First-principles data

We ran PET-MAD-S 1.6 (machine-learned potential) on ZnInF6 in R-3 (remark: without LO-TO splitting) and found that its highest optical phonon frequency at Γ is 529 cm^-1.
We ran MACE-MPA-0 (machine-learned potential) on NbMoN in P4/nmm (-2% biaxial strain in the (001) plane) (remark: without LO-TO splitting) and found that its highest optical phonon frequency at Γ is 483 cm^-1.
When Tl2CdZnF6 in P4/mmm is calculated with r2SCAN (remark: without LO-TO splitting), the highest optical phonon frequency at Γ is 492 cm^-1.
When BaLaZn2Ga2 in P-3m1 is calculated with HSE06 (remark: without LO-TO splitting), the highest optical phonon frequency at Γ is 180 cm^-1.
We ran r2SCAN on Ga3PSb2 in P3m1 (+4.5% shear strain between [0001] and [11-20]) (remark: without LO-TO splitting) and found that its highest optical phonon frequency at Γ is 345 cm^-1.
When Be2SSe in I-42d (at 15 GPa) is calculated with r2SCAN (remark: without LO-TO splitting), the highest optical phonon frequency at Γ is 721 cm^-1.
In experiments on HgTe (zinc blende, F-43m), the highest zone-centre phonon is 116 cm⁻¹ (film, 1.5 K, resonant Raman scattering). We ran HSE06 on HgTe in P3221 (+2% biaxial strain in the (11-20) plane, other dimensions held) (remark: without LO-TO splitting) and found that its highest optical phonon frequency at Γ is 185 cm^-1.
When V2AgPd5 in I4/mmm (on the lattice of V2NiPd5) is calculated with PBEsol (remark: without LO-TO splitting), the highest optical phonon frequency at Γ is 282 cm^-1.
When Cd2Zn3S2Te3 in R3m (at 0.5 GPa) is calculated with MACE-MPA-0 (machine-learned potential) (remark: without LO-TO splitting), the highest optical phonon frequency at Γ is 278 cm^-1.
When InGa3NAs3 in Pm is calculated with r2SCAN (remark: without LO-TO splitting), the highest optical phonon frequency at Γ is 549 cm^-1.
When Cs2RbIrO6 in Fm-3m is calculated with PBEsol (remark: without LO-TO splitting), the highest optical phonon frequency at Γ is 782 cm^-1.
We ran r2SCAN+rVV10 on NiSe6Br2 in P-1 (on the lattice of PdSe6Br2) (remark: without LO-TO splitting) and found that its highest optical phonon frequency at Γ is 315 cm^-1.
When AgP2 in P21/c (+2% biaxial strain in the (100) plane) is calculated with r2SCAN (remark: without LO-TO splitting), the highest optical phonon frequency at Γ is 462 cm^-1.
When AgTaO3 in R-3 is calculated with r2SCAN (remark: without LO-TO splitting), the highest optical phonon frequency at Γ is 775 cm^-1.
We ran rVV10 on CrF6 in R-3 (at 2 GPa) (remark: without LO-TO splitting) and found that its highest optical phonon frequency at Γ is 677 cm^-1.
We ran PBEsol on TiNbCN in I-4m2 (remark: without LO-TO splitting) and found that its highest optical phonon frequency at Γ is 639 cm^-1.